First-principles data

crystal & symmetry & system & observed & functional & remark & result \\
\hline
tetragonal BiOI & P4/nmm & - & - & r2SCAN+rVV10 & without LO-TO splitting & maximum zone-center phonon frequency (no LO-TO splitting) 448 cm⁻¹ \\
Sr2CdGe2OS6 & P-421m & on the r2SCAN structure & band gap = 3.13 eV (tetragonal) & DD-r2SCANH with spin-orbit coupling & - & calculated electronic band gap 4.41 eV \\
C15 GdFe2 & Fd-3m & - & saturation moment per atom = 1.18 μB (C15 Laves phase) & PBE0 & - & total magnetic moment per atom 1.06 μ_B/atom \\
wolframite-type MgWO4 & - & - & bulk modulus = 160 GPa (wolframite, powder, high-pressure x-ray diffraction) & vdW-DF2, under hydrostatic pressure & - & compression modulus 129 GPa \\